Ba2Cu2S3 in C2/m | HSE06 | mean atomic volume: 22.9 Å³ per atom
BaZr4Te8 in P-3m1 | r2SCAN+rVV10 | mean atomic volume: 36.6 Å³ per atom
cubic barium titanium oxide in Pm$\bar{3}$m, #221 | HSE06 | mean atomic volume: 12.6 Å³ per atom [expt.: volume 13.61 Å³/atom (diffraction)]
Ruddlesden-Popper MnO$_4$Sr$_2$ | r2SCAN | mean atomic volume: 12.8 Å³ per atom [expt.: volume 12.80 Å³/atom (diffraction)]